Simulation summary

ZnRu2V in #123 (at 16 GPa) was studied in PET-OMAD-S (machine-learned potential), where its atomic volume equals 12.3 Å³ per atom.
Fe3PdN in Pm-3m was studied in PBEsol, where its mean density of states in a window of roughly ±0.2 eV centred on EF equals 0.881 states/eV per atom, its DOS spin polarization near EF equals -56.24 % and its maximum local spin moment equals 2.399 Bohr magnetons.
AlIn3N4 in #215 was studied in HSE06, where its computed electronic band gap equals 1.53 eV.
Fe2CaSi2 in #139 (-2% uniaxial strain along [100]) was studied in PBEsol+SOC, where its mean density of states in a window of roughly ±0.2 eV centred on EF equals 0.866 states/eV per atom, its maximum local spin moment equals 1.496 Bohr magnetons and its maximum magnitude of the site-projected orbital moment equals 0.044 Bohr magnetons.
Within PBEsol, InCuSSe in #24 (-0.75% uniaxial strain along [001]) is found to have a strain energy of 0.159 meV atom⁻¹ and an axial stress under uniaxial loading (tensile positive) of -0.308 GPa.
hcp Ru in P63/mmc (+2% uniaxial strain along [1-100], other dimensions held) was studied in r2SCAN, where its mean density of states in a window of roughly ±0.2 eV centred on EF equals 0.795 states/eV per atom, its ⟨vF⟩ equals 6.597 10⁵ m/s, its strain energy equals 9.756 meV atom⁻¹ and its axial stress under uniaxial loading (tensile positive) equals 11.28 GPa.
Within r2SCAN, AuYNa2I5Br in #1 is found to have a formation energy per atom of -1.43 eV/atom.
W3Ta2Ti in #123 was studied in r²SCAN+SOC, where its formation energy per atom equals -0.01 eV/atom.
Within HSE06, Na2PtSe2 in Cmc21 (+2.4% uniaxial strain along [010]) (remark: without LO-TO splitting) is found to have a maximum zone-center phonon frequency (no LO-TO splitting) of 230 cm⁻¹.
Bi2AuNi in #164 was studied in PBEsol (remark: doubtful: differences from other cells or methods may come from unequal k-meshes, smearings or other settings; without LO-TO splitting), where its maximum zone-center phonon frequency (no LO-TO splitting) equals 184 cm⁻¹.
Within LDA, Al2AsSb in #156 (at 2 GPa) is found to have a computed Eg^dir of 0.324 eV.
Within HSE06, HfNbZnIn in P4mm is found to have a θD from elastic constants of 311.1 K.
Fr6H2BrCl3 in #8 (-3% biaxial strain in the (100) plane) was studied in r2SCAN, where its distance from chlorine to the furthest atom in its first coordination sphere equals 3.576 angstrom and its lattice strain perpendicular to the (100) planes equals 3.203 %.
Ti5NbC2N4 in Amm2 was studied in r²SCAN+SOC, where its computed electronic band gap equals 0.00 eV.
Within AM05, Ge3Si in #115 is found to have a computed electronic band gap of 0.26 eV.
Au2O3 in #43 was studied in r2SCAN (remark: without LO-TO splitting), where its maximum zone-center phonon frequency (no LO-TO splitting) equals 618 cm⁻¹.
Within SevenNet-l3i5 (machine-learned potential), GaLaF6 in #225 (remark: without LO-TO splitting) is found to have a maximum zone-center phonon frequency (no LO-TO splitting) of 613 cm⁻¹.
Mo4NbTi in #216 was studied in PBEsol, where its atomic volume equals 16.6 Å³ per atom.
In experiments on Si (Ia-3), the volume is 18.26 Å³/atom (diffraction). BC8 Si was studied in WC, where its atomic volume equals 18.4 Å³ per atom.
PbRu2Cr in #166 was studied in SevenNet-l3i5 (machine-learned potential), where its atomic volume equals 15.9 Å³ per atom.
Within HISS, In3Ru in #136 is found to have a computed electronic band gap of 0.57 eV.
As measured, unstrained Ru2Ge3 (orthorhombic, Pbcn) has a density of 9.23 g/cm³. As measured, unstrained Ru2Ge3 (tetragonal Ru2Si3 type, P-4c2) has a = 5.709 Å (x-ray diffraction). tetragonal Ru2Ge3 (-1.5% biaxial strain in the (001) plane) was studied in r2SCAN, where its cell parameter a equals 5.651 angstrom, its c lattice constant equals 9.399 angstrom, its mass per unit volume equals 9.296 g cm⁻³, its average nearest-neighbour interatomic distance equals 2.400 angstrom, its smallest first-neighbour distance of ruthenium equals 2.376 angstrom and its distance from ruthenium to the furthest atom in its first coordination sphere equals 2.726 angstrom.
Within r²SCAN+D3(BJ), 1T-HfS2 in P-3m1 (+4.5% shear strain between [1-100] and [11-20]) is found to have a lowest q = 0 optical phonon frequency ν_opt (minus sign if imaginary) of 148.9 cm⁻¹, a direction-averaged lattice contribution to the thermal conductivity at 300 K of 13.22 W/mK, a lattice contribution to the thermal conductivity normal to the c axis at 300 K of 18.41 W/mK and an average lattice thermal conductivity of the isotopically pure crystal at 300 K of 13.32 W/mK.
K2NaAs in F-43m was studied in mBEEF, where its atomic volume equals 28.6 Å³ per atom.